{"compound": "Al1 La1 Ni1 Pt1", "space_group": "R3m, #160", "method": "HISS+SOC", "density of states within about 0.2 eV of the Fermi level [states/eV per atom]": 0.445, "mean Fermi velocity [10⁵ m/s]": 5.460}
{"compound": "Pd3 Zn1", "space_group": "Pmmm, #47", "method": "DFT-PBEsol", "remark": "doubtful: the average over energy may be far from the value at the Fermi level itself, and can even change the other way", "density of states within about 0.2 eV of the Fermi level [states/eV per atom]": 0.994}
{"compound": "MnPt5", "space_group": "Cmmm", "system": "+1% biaxial strain in the (010) plane", "method": "HISS", "density of states within about 0.2 eV of the Fermi level [states/eV per atom]": 0.328, "spin polarisation near the Fermi level [%]": -9.67, "largest spin moment on one atom [μB]": 4.419}
{"compound": "Mo1 Sn1 W1", "space_group": "I4/mmm, #139", "system": "(001) biaxial strain, ε = +0.5%", "method": "rev-vdW-DF2", "density of states within about 0.2 eV of the Fermi level [states/eV per atom]": 0.354}
{"compound": "Co2 Ge2 Ti1 Zn1", "space_group": "P-3m1, #164", "method": "DFT-PBEsol", "density of states within about 0.2 eV of the Fermi level [states/eV per atom]": 0.722, "shear modulus (Hill average) [GPa]": 65.00, "Young's modulus (Hill average) [GPa]": 171.5, "elastic constant C11 [GPa]": 302.9, "elastic constant C12 [GPa]": 131.0, "elastic constant C13 [GPa]": 99.48}
{"compound": "Au1 Pd2 Zn1", "space_group": "P4/mmm, #123", "method": "DFT-r2SCAN", "remark": "doubtful: two programs disagree under PBEsol", "density of states within about 0.2 eV of the Fermi level [states/eV per atom]": 0.365, "resistivity times mean free path, ρλ (mean over directions) [10⁻¹⁶ Ω m²]": 12.52, "resistivity times mean free path, ρλ (in the basal plane) [10⁻¹⁶ Ω m²]": 14.50}
{"compound": "Co1 Zr3", "space_group": "Cmcm, #63", "method": "r2SCAN+SOC", "density of states within about 0.2 eV of the Fermi level [states/eV per atom]": 1.169}
{"compound": "Ge1 N2 Si1 Ta4", "space_group": "P-6m2, #187", "system": "in the V4GeSiN2 lattice", "method": "N12", "density of states within about 0.2 eV of the Fermi level [states/eV per atom]": 0.480}
{"compound": "Ca1 La2 Ru1 Y1", "space_group": "P4/mmm, #123", "method": "DFT-HSE06", "density of states within about 0.2 eV of the Fermi level [states/eV per atom]": 0.819}
{"compound": "Ta2Ru", "space_group": "P4/mmm", "method": "WC", "density of states within about 0.2 eV of the Fermi level [states/eV per atom]": 0.828}
{"compound": "B19 TiAu", "space_group": "Pmma, #51", "system": "(100) biaxial strain, ε = -1%", "method": "AM05+SOC", "density of states within about 0.2 eV of the Fermi level [states/eV per atom]": 1.116, "largest spin moment on one atom [μB]": 0.409, "largest orbital moment on one atom, in size [μB]": 0.003, "expt.": "TiAu (Pmma): ordered moment 0.15 μB (for Ti, at 2 K, by neutron diffraction, on a polycrystal)"}
{"compound": "Ir7 Mo1", "space_group": "Fm-3m, #225", "method": "rSCAN", "density of states within about 0.2 eV of the Fermi level [states/eV per atom]": 0.792}
{"compound": "MnFe2Ni", "space_group": "R-3m", "method": "HSE03", "density of states within about 0.2 eV of the Fermi level [states/eV per atom]": 0.437, "spin polarisation near the Fermi level [%]": -46.55, "largest spin moment on one atom [μB]": 3.920}
{"compound": "Fe1 Rh2 Ta3", "space_group": "P4/mmm, #123", "system": "in the Hf3FeRh2 lattice", "method": "OFR2", "density of states within about 0.2 eV of the Fermi level [states/eV per atom]": 1.186, "spin polarisation near the Fermi level [%]": 9.48, "largest spin moment on one atom [μB]": 1.775}
{"compound": "C1 In1 Ta1 Ti1", "space_group": "P63mc, #186", "system": "in the TiVInC lattice", "method": "DFT-r2SCAN", "density of states within about 0.2 eV of the Fermi level [states/eV per atom]": 0.305}
{"compound": "Ag1 Sc1 Si1", "space_group": "P-6m2, #187", "method": "vdW-DF3-opt1", "density of states within about 0.2 eV of the Fermi level [states/eV per atom]": 0.494, "mean Fermi velocity [10⁵ m/s]": 4.846}
{"compound": "C2 Hf4 S1 Si1", "space_group": "P-6m2, #187", "method": "rSCAN", "density of states within about 0.2 eV of the Fermi level [states/eV per atom]": 0.340}
{"compound": "Li1 Ni1", "space_group": "R-3m, #166", "system": "in the MgNi lattice", "method": "DFT-PBEsol", "remark": "doubtful: the average over energy may be far from the value at the Fermi level itself, and can even change the other way", "density of states within about 0.2 eV of the Fermi level [states/eV per atom]": 1.109}
{"compound": "Al1 Ti3 Zn2", "space_group": "P4/mmm, #123", "method": "DFT-r2SCAN", "density of states within about 0.2 eV of the Fermi level [states/eV per atom]": 0.918}
{"compound": "ordered TiS1.5Te0.5", "space_group": "P3m1, #156", "method": "r2SCAN+rVV10", "density of states within about 0.2 eV of the Fermi level [states/eV per atom]": 0.378, "shear modulus (Hill average) [GPa]": 19.16, "Young's modulus (Hill average) [GPa]": 48.88, "elastic constant C11 [GPa]": 119.2, "elastic constant C12 [GPa]": 28.62, "elastic constant C13 [GPa]": 11.11}
{"compound": "Fe5Ni3", "space_group": "R32", "method": "r2SCAN+rVV10", "density of states within about 0.2 eV of the Fermi level [states/eV per atom]": 0.694, "spin polarisation near the Fermi level [%]": -61.46, "largest spin moment on one atom [μB]": 2.979}
{"compound": "Pt3TeSSe4", "space_group": "P3m1", "method": "HSE06+D3(BJ)", "remark": "doubtful: it relaxed to a cell whose proportions differ from the given one's by over 8%", "density of states within about 0.2 eV of the Fermi level [states/eV per atom]": 0.224, "shear modulus (Hill average) [GPa]": 53.13, "Young's modulus (Hill average) [GPa]": 130.3, "elastic constant C11 [GPa]": 228.3, "elastic constant C12 [GPa]": 68.92, "elastic constant C13 [GPa]": 51.07}
{"compound": "Co1 Ir1 Ru1 Ta1", "space_group": "Pmmm, #47", "method": "DFT-PBEsol", "density of states within about 0.2 eV of the Fermi level [states/eV per atom]": 0.855, "mean Fermi velocity [10⁵ m/s]": 3.963}
{"compound": "Ag4 Sc1 Ta3", "space_group": "I4mm, #107", "method": "DFT-HSE06", "density of states within about 0.2 eV of the Fermi level [states/eV per atom]": 0.393, "shear modulus (Hill average) [GPa]": 47.27, "Young's modulus (Hill average) [GPa]": 126.8, "elastic constant C11 [GPa]": 262.2, "elastic constant C12 [GPa]": 39.05, "elastic constant C13 [GPa]": 105.7}
{"compound": "Ni3InSnSe2", "space_group": "R-3m", "method": "DFT (LDA)", "density of states within about 0.2 eV of the Fermi level [states/eV per atom]": 0.510}
{"compound": "purple gold (AuAl2)", "method": "HSEsol+SOC", "density of states within about 0.2 eV of the Fermi level [states/eV per atom]": 0.254, "mean Fermi velocity [10⁵ m/s]": 11.67}
{"compound": "Ni2 Si1 Zr2", "space_group": "Immm, #71", "method": "r2SCAN+rVV10", "density of states within about 0.2 eV of the Fermi level [states/eV per atom]": 0.784}
{"compound": "In1 Sc2 Te1", "space_group": "R3m, #160", "system": "in the Sc2InSe lattice", "method": "mBEEF", "density of states within about 0.2 eV of the Fermi level [states/eV per atom]": 0.677}
{"compound": "As2 Ba1 Pd1", "space_group": "Cmcm, #63", "system": "in the BaPdSb2 lattice", "method": "optB88-vdW", "density of states within about 0.2 eV of the Fermi level [states/eV per atom]": 0.428}
{"compound": "IrPt2Ag", "space_group": "Pmmm", "system": "on the lattice of IrPt2Cu", "method": "DFT-PBEsol", "density of states within about 0.2 eV of the Fermi level [states/eV per atom]": 1.107, "mean Fermi velocity [10⁵ m/s]": 2.851}
{"compound": "Ge1 Ir1", "space_group": "R-3m, #166", "method": "TM", "density of states within about 0.2 eV of the Fermi level [states/eV per atom]": 0.476, "mean Fermi velocity [10⁵ m/s]": 6.471}
{"compound": "C1 N1 Nb4", "space_group": "Cmmm, #65", "system": "in the Hf4CN lattice", "method": "AM05", "density of states within about 0.2 eV of the Fermi level [states/eV per atom]": 0.742}